DFT results

When Cu8ScGa7O16 [C2/m] is calculated with r2SCAN, the density ρ is 6.06 g/cm3, the energy relative to competing phases is 15 meV per atom and the atomization energy per atom is 4.77 eV atom⁻¹.

Experimentally, ZrNiSn (MgAgAs type, F-43m) has a density of 7.81 g/cm³ (X-ray density, X-ray powder diffraction). We ran r2SCAN on ZrNiSn [P6<sub>3</sub>mc] and found that its density ρ is 8.05 g/cm3, its energy relative to competing phases is 111 meV per atom, its atomization energy per atom is 5.18 eV atom⁻¹ and its electronic DOS g(E<sub>F</sub>) is 0.17 per eV per atom.

We ran r2SCAN+rVV10 on ZrAuGa2 [P4/mmm] and found that its volume is 17.2 Å³/atom.

As measured, Hf3Ni2Si3 (Cmcm) has a density of 9.97 g/cm³ (orthorhombic, X-ray density, X-ray diffraction). When Hf<sub>3</sub>Ni<sub>2</sub>Si<sub>3</sub> [Cmcm] is calculated with LDA, the density ρ is 10.55 g/cm3, the energy relative to competing phases is -1 meV per atom and the electronic DOS g(E<sub>F</sub>) is 0.42 per eV per atom.

We ran r2SCAN on In3AlP4 [P-43m] and found that its E<sub>form</sub> is -0.46 eV atom⁻¹.

When a Be<sub>8</sub>Sn<sub>8</sub>SbAs<sub>12</sub>P<sub>3</sub>(021) slab [C2] is calculated with r2SCAN (remark: may be polar), the surface energy γ is 0.90 J/m².

We ran derived from HSE06, and from the study of doping limits (r2SCAN, against HSE06's band edges) on ordered Hf<sub>0.5</sub>Ti<sub>0.5</sub>O<sub>2</sub> [P2<sub>1</sub>2<sub>1</sub>2] and found that its Fermi energy range ΔE<sub>F</sub> between the two doping limits is 2.83 eV.

When the (201) surface of AgZnGaSe3 [C222] is calculated with r2SCAN+rVV10, the surface energy γ is 0.52 J/m².

When TiTaSi [P-62m] is calculated with r2SCAN, the magnetization M is 0.00 μ_B/atom.

When La<sub>2</sub>Ni [Pnma] is calculated with r2SCAN, the G-modulus is 14 GPa and the E is 37 GPa.

When interstitial S (S<sub>i</sub>) in MnNi<sub>4</sub> [I4/m] is calculated with r2SCAN, the partial atomic volume of a single added S atom is 18.6 Å3 and the change in total magnetization of the cell upon insertion of one S atom is -0.76 μ_B.

When MgGa<sub>2</sub>SiN<sub>4</sub> [I-42m] is calculated with the study of doping limits (r2SCAN, against HSE06's band edges), the depth of the n-type pinning level below the bottom of the conduction band is 0.40 eV, the p-type Fermi-level pinning energy above the valence-band maximum is 1.71 eV and the lesser of the p-type doping limit above E<sub>V</sub> and the n-type doping limit below E<sub>C</sub> is 0.40 eV.

We ran r2SCAN on a Mg<sub>3</sub>Zn<sub>12</sub>SiTe<sub>16</sub>(116) slab [I-4m2] and found that its surface energy γ is 0.38 J/m².

We ran r2SCAN on LiPd<sub>6</sub>Ge [Fm-3m] and found that its E<sub>form</sub> is -0.32 eV atom⁻¹.

When a neutral Se vacancy in Ba2InSbSe5 [Cmc21] is calculated with r2SCAN+rVV10, the total magnetic moment change ΔM upon vacancy formation is 0.00 μ_B.

When TiNbN<sub>2</sub> [P4/mmm] is calculated with r2SCAN, the density ρ is 6.90 g/cm3, the energy relative to competing phases is 119 meV per atom, the atomization energy per atom is 6.68 eV atom⁻¹ and the electronic DOS g(E<sub>F</sub>) is 0.44 per eV per atom.

We ran r2SCAN+rVV10 on In4AsTe3 [I4/mmm] (face: (1 1 2)) and found that its proportion of the equilibrium crystal habit covered by {112} faces is 0.0 %.

When columbite CaNb<sub>2</sub>O<sub>6</sub> is calculated with DD-RSH-CAM with spin-orbit coupling, the calculated energy band gap is 6.58 eV.

When LiSbF<sub>6</sub> [Fm-3m] is calculated with HSE06, the calculated lowest direct bandgap is 7.61 eV and the calculated E<sub>g</sub> (with SOC) is 7.61 eV.

We ran r2SCAN on ZrRuSi [P-62m] and found that its surface energy of the most stable facet and termination is 2.11 J/m² and its work function of the most stable termination of the lowest-energy surface is 4.05 eV.

We ran r2SCAN on Cu3Ge [P63/mmc] and found that its density ρ is 8.83 g/cm3, its energy relative to competing phases is 19 meV per atom, its atomization energy per atom is 3.87 eV atom⁻¹ and its electronic DOS g(E<sub>F</sub>) is 0.25 per eV per atom.

We ran r2SCAN+rVV10 on Ca4LaTe5 [R-3m] and found that its Wulff-averaged surface energy is 0.485 J/m², its area fraction of the dominant facet family in the Wulff shape is 100 %, its particle flatness (Wulff model) is 1, its elongation of the equilibrium crystal shape is 1.01, its Wadell sphericity of the Wulff polyhedron is 0.81 and its nanoparticle formation energy (size 5 nm) is -1.749 eV atom⁻¹.

We ran r2SCAN on interstitial Ni (Ni<sub>i</sub>) in Zr<sub>2</sub>TaC<sub>3</sub> [I4/mmm] and found that its E<sub>bind</sub> (single Ni interstitial) is -3.32 eV, its partial atomic volume of a single added Ni atom is 16.6 Å3 and its change in total magnetization of the cell upon insertion of one Ni atom is 0.00 μ_B.

When a Zr<sub>2</sub>Nb<sub>2</sub>C<sub>3</sub>(201) slab [C2/m] is calculated with r2SCAN, the E<sub>vac</sub> − E<sub>F</sub> is 3.48 eV.

When AgCu<sub>2</sub>SbTe<sub>4</sub> [I-42m] is calculated with r2SCAN, the density ρ is 6.09 g/cm3, the energy relative to competing phases is 23 meV per atom, the atomization energy per atom is 2.87 eV atom⁻¹ and the electronic DOS g(E<sub>F</sub>) is 0.13 per eV per atom.

When Ag<sub>2</sub>InGaTe<sub>2</sub>Se<sub>2</sub> [C2] is calculated with HSE06+D3, the E<sub>form</sub> is -0.39 eV atom⁻¹.

When Ag16ZrSi7S24 [P1] is calculated with r2SCANh, the E<sub>form</sub> is -0.54 eV atom⁻¹.

We ran HSE06 (on a learned potential's structures, which DFT didn't relax again where its forces were small, with any size correction from that potential's own relaxations, and in HSE06's lattice) on Bi<sub>2</sub>MgO<sub>6</sub> [P4<sub>2</sub>/mnm] and found that its HSE06 hybrid-functional diffusion barrier of oxygen vacancies along the easiest route is 0.85 eV.

We ran r2SCAN on a neutral Cu vacancy in SrCu4Au8 [I4/mmm] and found that its total magnetic moment change ΔM upon vacancy formation is 0.00 μ_B.

We ran the study of adsorption in BEEF-vdW (on RPBE's structures) on a Nb<sub>3</sub>Rh(211) slab [Pm-3n] (slab: large) and found that its BEEF-vdW ensemble uncertainty in the H adsorption energy is 0.06 eV.

When an ordered Hf<sub>0.5</sub>Ti<sub>0.5</sub>N(110) slab [P4/mmm] is calculated with r2SCAN+rVV10, the surface energy γ is 1.87 J/m².

In experiments on LiSi2N3 (Cmc21), the optical gap is 6.4 eV (the energy of exciton creation, at an unstated temperature, by diffuse reflectance). When LiSi<sub>2</sub>N<sub>3</sub> [Cmc2<sub>1</sub>] is calculated with an optimally tuned hybrid, the calculated energy band gap is 7.43 eV.